Calculated properties

Calculations on NbRuFeIn in F-43m (+3% biaxial strain in the (001) plane, other dimensions held) with LAK yield an energy relative to the unstrained structure of 35.91 meV atom⁻¹ and an average in-plane stress (σxx + σyy)/2 (tensile > 0) of 11.51 GPa. With DFT (PBEsol), we obtain for Ti2FeCo2 in Immm (-2% uniaxial strain along [001]) a calculated bandgap energy of 0.00 eV. With DFT (PBEsol), we obtain for a nanosheet of SnInBiTe₄ (uniaxial Δa/a0 = +1%, with a the shortest lattice vector) an energy relative to the unstrained structure of 0.263 meV atom⁻¹ and a σ2D (uniaxial, tensile positive) of 0.505 N/m. With r2SCAN+D3(BJ), we obtain for triclinic Li₂HPS₄ in P1 (under uniaxial strain of -1% in the [100] direction) a calculated bandgap energy of 2.90 eV. Calculations on hexagonal SiO₂ in P6₃22 with HSE06+BSE yield an EB of the lowest-lying direct exciton of 1.323 eV and a BSE refractive index at 589 nm of 1.503. As measured, SiO2 (amorphous, fused quartz) has a refractive index of 1.47 (approximate). As measured, SiO2 (α-quartz, P3121) has an exciton binding energy of 0.6 eV (single crystal, approximate, absorption edge minus first exciton peak). Calculations on hexagonal Zr₂ScN in P6₃/mmc with SevenNet-0 (machine-learned potential) yield a lowest zone-center optical phonon frequency (negative if imaginary) of 29.10 cm^-1. With DFT (PBEsol), we obtain for trigonal Fe₇Co₂ in P3̄m1 (under biaxial strain of +1% in the (0001) plane) an a-axis length of 4.002 Å, a unit cell dimension c of 7.234 Å, a crystal density of 8.418 g/cm^3, an average nearest-neighbour interatomic distance of 2.401 Å, a minimum first-shell distance around Co of 2.397 Å and a distance from cobalt to the furthest atom in its first coordination sphere of 2.447 Å. Calculations on CoMn2VO6 in R3 with SevenNet-0 (machine-learned potential) yield an atomic volume of 10.8 A^3/atom. Calculations on RbLi2LaCl6 in R-3 with HSE06 hybrid DFT yield a conduction-band effective mass of 1.93 m_e. Calculations on tetragonal Ba₂NiGe₂O₇ in P4̄2₁m with DFT (PBEsol) yield a net spin moment of 0.17 μB per atom. With r2SCAN0, we obtain for rhombohedral In₂PbZrO₆ in R3 a calculated bandgap energy of 4.65 eV. Calculations on monoclinic Ag₄Au₅Mn in P2/m with HSEsol (remark: not the ground state) yield a DOS within ~0.2 eV of EF of 0.269 states/eV per atom, a spin polarization near EF of -10.75 % and a highest spin magnetic moment among all atomic sites of 4.507 μ_B. Calculations on chalcopyrite CuAlTe₂ (ε = -2.25% along [001], all other strain components zero) with r2SCAN meta-GGA yield a directionally averaged hole effective mass (harmonic mean) of 0.311 m_e, an energy relative to the unstrained structure of 3.699 meV atom⁻¹ and a uniaxial stress (tension positive) of -1.687 GPa. With MACE-MPA-0 (machine-learned potential), we obtain for tetragonal ZrWCoSi₂ in I4̄m2 (under biaxial strain of -1.5% in the (001) plane) an atomic volume of 15.2 A^3/atom. Calculations on cubic perovskite PbTiO₃ with r2SCAN meta-GGA yield an atomic volume of 12.2 A^3/atom. As measured, PbTiO3 (P4mm) has a volume of 12.63 Å³/atom (diffraction). Calculations on V₂GaC MAX phase (under biaxial strain of +2% in the (0001) plane) with r2SCAN+D3(BJ)-ATM+SOC yield a DOS within ~0.2 eV of EF of 0.562 states/eV per atom, an energy relative to the unstrained structure of 9.211 meV atom⁻¹ and an average in-plane stress (σxx + σyy)/2 (tensile > 0) of 6.285 GPa. With r2SCAN meta-GGA, we obtain for Y2Pt10In3Ga in Amm2 a crystal density of 15.41 g/cm^3, an average nearest-neighbour interatomic distance of 2.776 Å, an a-axis length of 5.898 Å, a lattice parameter b of 5.903 Å, a unit cell dimension c of 15.74 Å and an average of the 12 shortest interatomic distances from the In site of 2.853 Å. With r2SCAN+D3(BJ), we obtain for triclinic C₆H₁₁NO₅ in P1 an atomic volume of 7.9 A^3/atom. Experiment gives it a volume of 8.15 Å³/atom (150 K, diffraction). With vdW-DF2, we obtain for monoclinic InGaCl₆ in C2 (remark: without LO-TO splitting) a highest-frequency Γ mode without LO–TO splitting of 267 cm^-1. Calculations on Ga2Al3PAs4 in Imm2 with PET-OMat-S (machine-learned potential) yield an atomic volume of 23.1 A^3/atom. With HSE06 hybrid DFT, we obtain for cubic KYHfTiO₆ in F4̄3m (under an applied pressure of 4 GPa) a conduction-band effective mass of 0.50 m_e. Calculations on trigonal SnSiO₄ in P312 with DFT (PBEsol) yield a calculated bandgap energy of 1.94 eV. Calculations on trigonal TiCo₂IrSi₅ in P3m1 with MS-PBEl yield a DOS within ~0.2 eV of EF of 0.500 states/eV per atom. With rVV10, we obtain for B2 YbZn in Pm-3m a Fermi-surface average of vF of 1.943 10⁵ m/s.